Calculated properties

compound, space group, system, expt., theory, remark, result
Sn2S3Se, Ima2, "P substituting for Se, 1 in 4", -, PBE+D3, doubtful: it includes the strain energy of another functional's geometry, substitution energy 1.86 eV
rhombohedral PdAu, No. 166, "Hg at the Au position, 1 in 16", -, DFT (LDA), -, density of states within about 0.4 eV of the Fermi level 0.599 states/eV per atom
(11-20)-oriented rhombohedral LaNi2Si surface, No. 166, 8.0 Å film, -, DFT (r2SCAN), -, work function 3.63 eV
(001)-oriented monoclinic Ti6GaAl5 surface, No. 12, 11.8 Å film, -, DFT (PBEsol), -, work function 4.14 eV
hexagonal Y2In, No. 194, -, volume 28.26 Å³/atom (diffraction), PET-OMat-S (machine-learned potential), -, volume 28.4 Å³/atom
Sr2HfSnO6, I4/m, "(100) surface, 5.6 Å film", -, RPBE, -, electron affinity 1.59 eV
paraguanajuatite (Bi2Se3), -, "nanosheet, 2 layers", -, r2SCAN+rVV10, -, ionization potential 5.80 eV
orthorhombic Li4AgCl3Br2, No. 71, -, -, DFT (PBEsol), doubtful, hole mass (harmonic mean over directions) 1.447 m_e
MoNi3, Pmmn, "(100) surface, 4.2 Å film", -, DFT (r2SCAN), -, density of states within about 0.2 eV of the Fermi level 0.777 states/eV per atom
monoclinic Mg3Cd5Se2Te6, No. 8, "Sb at the Te position (site 6 of 6), 1 in 18", -, DFT (r2SCAN), doubtful, net spin moment of the cell 0.410 μB; largest spin moment on one atom 0.076 μB
monoclinic MgZn2Si3N6, No. 8, -, -, PBE+D3(BJ), -, mean distance from Zn to its 4 nearest neighbours 1.986 Å; mean distance from Mg to its 4 nearest neighbours 1.987 Å
cubic Ba2ZrTiO6, No. 225, "neutral Ti vacancy defect, 40-atom cell", -, DFT (PBEsol), "doubtful: the moment doesn't fit the electron count, so bands are partly filled on this k-mesh", net spin moment of the cell 3.333 μB; largest spin moment on one atom 0.405 μB
tetragonal Pb2TiNbO6, No. 123, -, -, PBE+U, -, density of states within about 0.4 eV of the Fermi level 0.256 states/eV per atom
(100)-oriented orthorhombic KLaHf2O6 surface, No. 44, 11.7 Å film, -, DFT (r2SCAN), -, electron affinity 1.95 eV
monoclinic InGaO3, C2/m, "(100) surface, 19.4 Å film", -, revPBE+D3(BJ), doubtful: it includes the strain energy of another functional's geometry, surface energy 0.75 J/m2
(100)-oriented monoclinic In3GaTe2Se2 surface, No. 5, 8.2 Å film, -, DFT (r2SCAN), -, surface energy 0.10 J/m2